Computed values

compound; symmetry; case; theory; remark; incompressibility [GPa]; measured
InGaO3; R32; -; DFT (PBEsol); -; 190; -
Co2GaAl2; P3m1; -; MACE-MPA-0 (machine-learned potential); -; 131; -
ordered Cd0.8Zn0.2O; R-3m; -; SevenNet-l3i5 (machine-learned potential); -; 134; -
Lu2Ge2O7; Fd-3m; on the lattice of Lu2Zr2O7; DFT (PBEsol); -; 96; -
Mg5SnO6; Cm; -; SevenNet-0 (machine-learned potential); -; 74; -
Sr2HfPbO6; P4/mmm; -; DFT (PBEsol); -; 150; -
BaCaSn2O6; P4/mmm; -; DFT (r2SCAN); -; 164; -
CoNi5O6; P-3m1; -; rigid-ion Morse (force field); -; 187; -
ScCu2AlO4; P-3m1; -; SevenNet-l3i5 (machine-learned potential); -; 148; -
ErHf2Zr; Pmm2; -; PET-OMat-S (machine-learned potential); -; 82; -
Y3PbC; Pm-3m; -; PET-MAD-S 1.6 (machine-learned potential); -; 81; -
Ga3P2As; I-4m2; on the lattice of In3P2As; DFT (r2SCAN); -; 21; -
TaSiC2; R3m; -; MACE-MPA-0 (machine-learned potential); -; 166; -
Mg4TiN4; P-43m; -; PET-MAD-S 1.6 (machine-learned potential); -; 130; -
hexagonal WO3; P6/mmm; -; DFT (PBE); -; 181; WO3 (P21/c): bulk modulus = 27 GPa
Cd5SSe2Te2; Imm2; -; Stillinger-Weber (force field); -; 49; -
Cs2SnI6; Fm-3m; -; r²SCAN+SOC; -; 10; -
GeSe; Fm-3m; on the lattice of SnSe; DFT (PBE); -; 22; unstrained GeSe (Pnma): bulk modulus = 37.9 GPa
NaCuAs; P63/mmc; -; DFT (PBE); -; 41; -
ScInN2; C2; -; DFT (PBE); -; 177; -
fluorite-type PtSn2; Fm-3m; -; DFT (PBEsol); -; 106; -
WAg3; I4/mmm; -; EAM (force field); doubtful: it relaxed to a cell whose proportions differ from the given one's by over 8%; 126; -
In4TeSe2S; R3m; -; MACE-MPA-0+D3(BJ) (machine-learned potential); -; 23; -
PbYGaO4; I4mm; -; MACE-MPA-0+D3(BJ) (machine-learned potential); -; 138; -